Calculated properties

| formula | space group | case | functional | calculated Eg^dir [eV] | experiment |
|---|---|---|---|---|---|
| ordered Hf0.5Ti0.5O2(001) surface | P2/c | 5.0 Å film | GGA-PBEsol | 2.888 | - |
| O2Zr | Pca2_1 | - | r²SCAN | 4.520 | O2Zr (monoclinic, P21/c): smallest direct gap 5.3 eV (electron energy loss spectroscopy) |
| ordered In0.8Ga0.2Sb(100) surface | I-4m2 | 9.3 Å film | HSE | 1.171 | bulk In0.8Ga0.2Sb (alloy, F-43m): band gap 0.23 eV (polycrystal, 300 K, electrical and optical) |
| LuN3Sc2(010) surface | Immm | 4.6 Å film | GGA-PBEsol | 0.388 | - |